TiFe$_{3}$O$_{6}$ (P1), transition: Curie by r2SCAN+U fit to orders, Monte Carlo → Curie temperature from energy mapping 237 K
OsLiB (Pnma), nonmagnetic calculation by DFT (r2SCAN) → bulk modulus 178 GPa
MgCoO2 (C2/m) by DFT (r2SCAN) → magnetization M 0.15 μB/atom
AgLuF$_{4}$ (Cm) by hybrid DFT (HSE06) → theoretical band-gap energy 4.46 eV
Ga$_{2}$PbBaS$_{6}$ (P1) by hybrid DFT (HSE06) → theoretical band-gap energy 2.18 eV
CaBaB$_{4}$O$_{8}$ (C2) by hybrid DFT (HSE06) → theoretical band-gap energy 6.52 eV
alpha-ErLiO$_{2}$ by DFT (r2SCAN) → calculated density 6.99 g cm⁻³, decomposition energy (negative if stable) 16 meV atom⁻¹
CoFeCsAs$_{2}$ (P4/nmm) by DFT (r2SCAN) → largest local moment 2.87 μ_B, magnetization 0.00 T, magnitude of the spin polarization at the Fermi level 0.0 %, magnetic energy difference ΔE = E$_{other}$ − E$_{FM}$ (lowest-energy other order) -295 meV per magnetic atom
Mn$_{2}$MgTeCl$_{4}$ (P$\bar{3}$m1) by r2SCAN+U+rVV10 → largest local moment 4.40 μ_B, magnetization 0.00 T, magnetic energy difference ΔE = E$_{other}$ − E$_{FM}$ (lowest-energy other order) -49 meV per magnetic atom
BeTaB (P$\bar{6}$m2) by DFT (r2SCAN) → modulus of elasticity in shear 240 GPa, modulus of elasticity in tension 547 GPa
MnVO3 (Cmcm) by DFT (r2SCAN) → calculated density 4.93 g cm⁻³, decomposition energy (negative if stable) 99 meV atom⁻¹, crystal binding energy relative to isolated atoms 5.59 eV/atom, density of states at the Fermi energy 0.23 per eV per atom
Mn3B10 (P2/m), double counting: fixed, kelvin: 600 by PBEsol+DMFT at 600 K with a fixed double counting → magnetic-ion PDOS normalized to the total DOS at the poorer DMFT gap edge (0 when the gap is absent or determined by a wide band) 0.0 %, mean long-time local moment on manganese in dynamical mean-field theory 0.3 μ_B
Al3RhO6 (R3) by r2SCAN+rVV10 → calculated density 5.17 g cm⁻³, decomposition energy (negative if stable) 44 meV atom⁻¹, crystal binding energy relative to isolated atoms 6.13 eV/atom
Gd(OH)3 (R3c) by r2SCAN+rVV10 → atomic volume 10.8 Å^3/atom; vs measured: Gd(OH)3 (P63/m): volume 9.00 Å³/atom (diffraction)
MnGeF$_{8}$ (C2/c) by r2SCAN+U (remark: the magnetic order is undecided) → magnetization M 0.00 μB/atom
ThCoAl (Pnma), no spin by DFT (r2SCAN) → calculated density 9.37 g cm⁻³, crystal binding energy relative to isolated atoms 5.14 eV/atom, density of states at the Fermi energy 0.669 per eV per atom
MnRb$_{2}$Se$_{2}$ (Ibam) by DFT (r2SCAN) → calculated density 3.86 g cm⁻³, decomposition energy (negative if stable) -39 meV atom⁻¹, crystal binding energy relative to isolated atoms 3.24 eV/atom
BaHgSe2 (Pnma) by r2SCAN+rVV10 → theoretical band-gap energy 1.14 eV; vs measured: BaHgSe2 (Pmc21): band gap 1.56 eV (optical diffuse reflectance spectroscopy)
Mg3CoO4 (Pm-3m) by DFT (r2SCAN) → formation energy from the elements -2.50 eV/atom
RhBa$_{2}$N$_{2}$ (I4/mmm) by DFT (r2SCAN) → formation energy from the elements -0.53 eV/atom
SnNaCl$_{3}$ (R3m) by DFT (r2SCAN) → magnetization M 0.00 μB/atom
Pd$_{2}$ZrSi$_{2}$ (I4/mmm) by DFT (r2SCAN) → calculated density 7.57 g cm⁻³, decomposition energy (negative if stable) 15 meV atom⁻¹, crystal binding energy relative to isolated atoms 5.46 eV/atom, density of states at the Fermi energy 0.46 per eV per atom
Sc3Hf3CoGa2 (P-62m) by DFT-PBE → magnetization M 0.00 μB/atom
antiperovskite TlTi$_{3}$N by DFT-PBE → formation energy from the elements -0.75 eV/atom